Computed values

Task: estimate the PBEsol result for β-mercury sulfide.
Answer: V/N 25.5 Å3/atom
Measurements on it find a volume of 25.05 Å³/atom (diffraction).

Q: What does r2SCAN give for dipotassium diselenide [#194]?
A: The formation energy is -1.11 eV/atom.

Task: estimate the LDA result for Sr2CoO2Cl2 [#139].
Answer: density of electronic states g(E) within roughly 0.2 eV on either side of the Fermi level 0.842 states/eV per atom, spin polarization near E_F -88.93 % and largest single-site spin moment (m_max) 1.926 Bohr magnetons

Q: What does r²SCAN+D3(BJ) give for NbW2S4Te2 [#8] (at 4.5 GPa)?
A: The wavenumber of the lowest-lying optical phonon at the Brillouin zone centre (negative if imaginary) is 85.03 1/cm.